Compound, Space group, System, Functional, Remark, Result, experiment
ScCu₂InO₄, "P3̄m1, #164", "Mg substituting for Cu, with 12.5% magnesium", DFT-PBE, doubtful, net μ_spin per cell 0.125 μB; maximum atom-resolved spin moment 0.005 μB, -
TeSe, C2, "(100) surface, 16.5 Å film", DFT-PBE, -, avg. NN distance rNN 2.561 Å; distance between the top and bottom atomic planes of the slab 14.82 Å; minimum distance between any two atoms 2.467 Å, -
MgZnO2, P-6m2, "(11-20) surface, 3.5 Å film", DFT (LDA), -, electron affinity χ 3.13 eV, -
Cu, -, -, DFT-PBEsol, -, cell volume per atom 11.4 Å3/atom, volume 11.81 Å³/atom (diffraction)
alpha-Al₂O₃, "R3̄c, #167", "(101̄1) surface plane, 4.0-Å-thick slab", DFT-PBE, -, computed band gap 3.42 eV, bulk Al2O3 (R-3c): band gap 8.8 eV
Sc₂Al, "P6₃/mmc, #194", "(112̄0) surface plane, 12.2-Å-thick slab", PET-MAD-S 1.6 (machine-learned potential), -, surface energy per unit area 1.42 J m⁻², -
Ga₆Te₂SSe₃, -, 2D sheet, DFT-PBEsol, doubtful, electron affinity χ 3.64 eV, -
SnGe₅, "P3m1, #156", "(112̄0) surface plane, 8.4 Å film with H-terminated surfaces", DFT-PBE, -, IP 4.52 eV, -
Y₃Th, "Pm3̄m, #221", -, PET-MAD-S 1.6 (machine-learned potential), -, cell volume per atom 32.5 Å3/atom, -
beta-TiCl₃, "P6₃/mcm, #193", "neutral Cl self-interstitial, titanium-rich, 24 atoms/cell", DFT (LDA), doubtful: it includes the strain energy of another functional's geometry, E_f 2.04 eV, -
B31 RhGe, -, "(001) surface plane, 6.5-Å-thick slab", DFT-PBE, -, avg. NN distance rNN 2.461 Å; distance between the top and bottom atomic planes of the slab 5.450 Å; minimum distance between any two atoms 2.456 Å, -
ZrWS₄, -, 2D sheet, HSEsol, -, computed band gap 0.00 eV, -
CdSiN₂, "R3m, #160", "Cu substituting for Cd, 1 out of 7", DFT (LDA), -, net μ_spin per cell 1.074 μB; maximum atom-resolved spin moment 0.337 μB, -
GaAl₂As₃, "Imm2, #44", "neutral As vacancy defect (next to 2 Al and 2 Ga), cell size N_atoms = 30", PBE+D3(BJ), doubtful, net μ_spin per cell 0.316 μB; maximum atom-resolved spin moment 0.043 μB, -
Ga₅BiAl₂O₁₂, "R3, #146", -, SevenNet-l3i5 (machine-learned potential), -, cell volume per atom 10.4 Å3/atom, -
In₂AlAsSb₂, "P3m1, #156", "(112̄0) surface plane, 6.7-Å-thick slab", DFT-PBE, -, electron affinity χ 4.50 eV, -